## trigonal GaAlNAs (space group No. 156), (11-20) surface plane, 7.2 Å thick layer
LDA results
calculated smallest direct gap: 0.432 eV

## beta-indium monoselenide (space group No. 194)
HSE06 results
calculated smallest direct gap: 1.162 eV
observed: band gap = 1.27 eV (300 K, optical absorption)

## Mg5S4Te (space group I-4m2), (100) surface, 8.3 Å film
HSE06 results
calculated smallest direct gap: 2.751 eV

## monoclinic ordered Ge0.4Si0.6 (space group No. 12)
LDA results
calculated smallest direct gap: 0.657 eV

## chalcopyrite copper gallium diselenide, (1 1 0) surface plane, 10.0 Å thick layer
r2SCAN+D3(BJ) results
calculated smallest direct gap: 1.418 eV
observed: bulk CuGaSe2 (I-42d): band gap = 1.69 eV (295 K, E0(A) transition)

## orthorhombic PbCdSe2 (space group No. 31), (1 0 0) surface plane, 6.1 Å thick layer
HSE06@PBE results
calculated smallest direct gap: 1.348 eV

## tetragonal LaNO4 (space group No. 141), (1 1 0) surface plane, 10.0 Å thick layer
PBE0@PBE results
calculated smallest direct gap: 6.063 eV

## monoclinic Ba2CaB2O6 (space group No. 12), (1 0 0) surface plane, 12.6 Å thick layer
PBE+D3(BJ) results
calculated smallest direct gap: 2.956 eV

## monoclinic ordered In0.75Ga0.25P (space group No. 8), (0 1 0) surface plane, 4.1 Å thick layer
HSE06@PBE results
calculated smallest direct gap: 2.718 eV
observed: In0.75Ga0.25P (P63mc): band gap = 1.6 eV (nanostructure, 10 K, photoluminescence assigned to band-to-band emission)

## BNbO4 (space group I41/amd), (110) surface, 4.4 Å film
PW91 results
calculated smallest direct gap: 2.452 eV

## rhombohedral BAlP2 (space group No. 160), (11-20) surface plane, 8.8 Å thick layer
PBE+D3 results
calculated smallest direct gap: 0.879 eV

## alpha-NaFeO2-type SrHfN2, (11-20) surface plane, 8.2 Å thick layer
LDA results
calculated smallest direct gap: 0.389 eV

## BiSbTe3 (space group C2/m), sheet, 1 layer
PBEsol+D3 results
calculated smallest direct gap: 1.073 eV

## orthorhombic Y2HfO5 (space group No. 63), (0 0 1) surface plane, 10.9 Å thick layer
HSE06@PBE results
calculated smallest direct gap: 4.694 eV

## rhombohedral antimony trisulfide (Sb2S3) (space group No. 166), ultrathin sheet, 3-layer-thick film
r2SCAN results
calculated smallest direct gap: 0.521 eV
observed: bulk Sb2S3 (Pnma): smallest direct gap = 1.72 eV (single crystal, optical absorption)

## α-germanium telluride (space group No. 160)
PBEsol results
calculated smallest direct gap: 0.441 eV

## trigonal Cd3SeTe2 (space group No. 156), (11-20) surface plane, 4.6 Å thick layer
HSE06@PBE results
calculated smallest direct gap: 2.590 eV

## rhombohedral alumina (Al2O3) (space group No. 148), (11-20) surface plane, 4.8 Å thick layer
HSE06@PBE results
calculated smallest direct gap: 5.199 eV
observed: bulk Al2O3 (α, R-3c): band gap = 8.8 eV (300 K)

## tetragonal ordered Ba0.5Sr0.5O (space group No. 123), (1 1 0) surface plane, 5.4 Å thick layer
PBE0@PBE results
calculated smallest direct gap: 3.647 eV

## cubic dicalcium silicide (Ca2Si) (space group No. 225)
HSE06@PBE results
calculated smallest direct gap: 1.176 eV
observed: Ca2Si (Pnma): band gap = 0.9 eV (298 K, from conductivity slope or optical absorption edge, not stated which)

## w-BN (space group P63mc), (11-20) surface, 11.5 Å film
HSE06@PBE results
calculated smallest direct gap: 5.776 eV
observed: BN (hexagonal (h-BN), P63/mmc): smallest direct gap = 6.4 eV (film, 300 K, photocurrent spectroscopy)

## wurtzite magnesium oxide, (10-10) surface plane, 8.6 Å thick layer
LDA results
calculated smallest direct gap: 2.975 eV
observed: bulk MgO (Fm-3m): band gap = 7.8 eV

## rhombohedral ordered K2Se0.5Te0.5 (space group No. 166), (11-20) surface plane, 8.3 Å thick layer
PBEsol results
calculated smallest direct gap: 1.732 eV

## trigonal ordered GaP0.5As0.5 (space group No. 156), (11-20) surface plane, 7.8 Å thick layer
HSE06@PBE results
calculated smallest direct gap: 2.440 eV
observed: GaP0.5As0.5 (alloy, F-43m): smallest direct gap = 2.04 eV (polycrystal, 1e+17 carriers per cm³, 300 K, electroreflectance)

## rhombohedral ordered Ga0.5Al0.5As0.5Sb0.5 (space group No. 160), (11-20) surface plane, 4.2 Å thick layer
r2SCAN results
calculated smallest direct gap: 1.841 eV

## Ge4H, sheet
HSE06 results
calculated smallest direct gap: 0.808 eV

## rhombohedral yttrium oxide (Y2O3) (space group No. 167)
LDA results
calculated smallest direct gap: 4.436 eV
observed: Y2O3 (bixbyite, Ia-3): band gap = 5.5 eV

## 2H-tungsten disulfide
LDA results
calculated smallest direct gap: 1.779 eV
observed: smallest direct gap = 2.0 eV (300 K, A exciton transition energy, exciton binding not added)

## hexagonal zinc metatitanate, (0001) surface plane, 4.6 Å thick layer
PW91 results
calculated smallest direct gap: 3.094 eV
observed: bulk ZnTiO3 (R-3): band gap = 3.1 eV

## beta-Y2Si2O7 (space group C2/m)
HSE06@PBE results
calculated smallest direct gap: 6.583 eV

## wurtzite zinc oxide
LDA results
calculated smallest direct gap: 1.022 eV
observed: band gap = 3.4 eV (wurtzite, 300 K)

## K4ZnPAs (space group R3m), (11-20) surface, 11.3 Å film
PBEsol results
calculated smallest direct gap: 0.613 eV